Computed values

Task: estimate the PBE result for the (11-20) surface of ilmenite CdSnO3 (R-3) (11.0 Å film).
Answer: calculated E_gap 1.1 eV
Measurements on bulk CdSnO3 (ilmenite, R-3) find a band gap of 3.07 eV.

Q: What does HSE06@PBE give for the trigonal InAl2P2As(11-20) surface (P3m1, #156) (4.0 Å thick film)?
A: The calculated E_gap is 2.7 eV.

Task: estimate the LDA result for the D019 Ti3Ga(0001) surface (P63/mmc, #194) (11.5 Å thick film).
Answer: calculated E_gap 0.0 eV

Task: estimate the HSE06 result for cubic Cu2O (Pn-3m, #224).
Answer: calculated E_gap 2.1 eV
Measurements on it find a band gap of 2.1 eV (direct).

Q: What does r2SCAN+rVV10 give for a thin (001)-oriented layer of Nb (thickness ~12 Å, Ti replacing the outermost Nb atoms)?
A: The calculated E_gap is 0.0 eV.

Task: estimate the HSE06@PBE result for a 2D sheet of 2H-GaS (3 ML).
Answer: calculated E_gap 2.6 eV
Measurements on GaS (hexagonal layered, P63/mmc) find an optical gap of 3.02 eV (few layers, film, 2 layers, UV-visible absorption spectroscopy).

Q: What does HSE06 give for monoclinic ZnCd2Hg3S3Te3 (Cm, #8)?
A: The calculated E_gap is 0.2 eV.

Q: What does PBEsol+D3 give for the trigonal InGa2P3(11-20) surface (P3m1, #156) (3.9 Å thick film)?
A: The calculated E_gap is 1.8 eV.

Task: estimate the PBE result for the orthorhombic HfWO4(010) surface (Cmmm, #65) (7.0 Å thick film).
Answer: calculated E_gap 0.0 eV

Q: What does HSE06@PBE give for a 2D sheet of alpha-MoTe2 (2 ML)?
A: The calculated E_gap is 1.4 eV.
As measured, MoTe2 (2H, P63/mmc) has an optical gap of 0.96 eV (few layers, film, 3 layers, 8 K, FTIR transmittance).

Task: estimate the HSE06@PBE result for a sheet of NbSeSBr2 (P-1) (2 layers).
Answer: calculated E_gap 2.1 eV

Q: What does LAK give for orthorhombic HfZrO4 (Pmmn, #59)?
A: The calculated E_gap is 4.9 eV.

Task: estimate the HSE06@PBE result for a 2D sheet of P-AuBr (2 ML).
Answer: calculated E_gap 2.5 eV

Task: estimate the r²SCAN result for the monoclinic TaWMo3(010) surface (Cm, #8) (8.9 Å thick film).
Answer: calculated E_gap 0.0 eV

Q: What does SCAN give for rhombohedral Y2InAlO6 (R3, #146)?
A: The calculated E_gap is 4.1 eV.

Task: estimate the HSE06@PBE result for monoclinic Mo2Te3S (Cm, #8).
Answer: calculated E_gap 1.0 eV

Task: estimate the HSEsol result for a (001) film of ThGe2 (about 10 Å thick, with Zr for the outermost Th).
Answer: calculated E_gap 0.0 eV

Task: estimate the PBE+D3(BJ) result for a sheet of NbSSe (P63mc) (4 layers).
Answer: calculated E_gap 0.0 eV

Q: What does HSE06@PBE give for the rhombohedral NaInSe2(11-20) surface (R-3m, #166) (4.0 Å thick film)?
A: The calculated E_gap is 3.0 eV.

Q: What does TPSS give for hexagonal CaAgAs (P63/mmc, #194)?
A: The calculated E_gap is 0.0 eV.

Q: What does RPBE give for the cubic Pd(111) surface (Fm-3m, #225) (11.2 Å thick film)?
A: The calculated E_gap is 0.0 eV.
As measured, bulk Pd (Fm-3m) has a band gap of 0 eV (a metal, no gap).

Q: What does PBEsol give for monoclinic SnSi2O6 (C2, #5)?
A: The calculated E_gap is 3.2 eV.

Q: What does PBEsol give for the orthorhombic SnSiO4(010) surface (Cmmm, #65) (9.7 Å thick film)?
A: The calculated E_gap is 1.3 eV.

Task: estimate the HSE06@PBE result for the (10-10) surface of wurtzite GaAs (P63mc) (10.4 Å film).
Answer: calculated E_gap 1.7 eV
Experimentally, GaAs (phase not stated) has a band gap of 1.43 eV (low-temperature grown).

Q: What does LDA give for a 2D sheet of monoclinic Ta4MoS10 (Cm, #8) (2 ML)?
A: The calculated E_gap is 0.0 eV.

Q: What does AM05 give for orthorhombic NiPdGe2 (Pmn21, #31)?
A: The calculated E_gap is 0.0 eV.

Task: estimate the RPBE result for Au3Bi (Pmmn).
Answer: calculated E_gap 0.0 eV

Q: What does HSE06 give for GeSb2Te4 (R3m)?
A: The calculated E_gap is 0.4 eV.

Q: What does PBE0@PBE give for the rhombohedral Cs2O(11-20) surface (R-3m, #166) (10.7 Å thick film)?
A: The calculated E_gap is 2.5 eV.
Experimentally, bulk Cs2O (R-3m) has a band gap of 2.0 eV.

Task: estimate the PBE+D3(BJ) result for a 2D sheet of rhombohedral InTe (R3m, #160) (layer count 1).
Answer: calculated E_gap 1.7 eV
Experiment gives InTe (P63/mmc) a band gap of 1.8 eV (film, 2 layers, scanning tunnelling spectroscopy).

Q: What does PBE+D4 give for the monoclinic Al4P2AsSb(010) surface (Cm, #8) (8.1 Å thick film)?
A: The calculated E_gap is 1.1 eV.

Task: estimate the GLLB-SC result for TiO2(B) (C2/m).
Answer: calculated E_gap 4.9 eV
As measured, it has a band gap of 3.0 eV (TiO2 (B), n-type).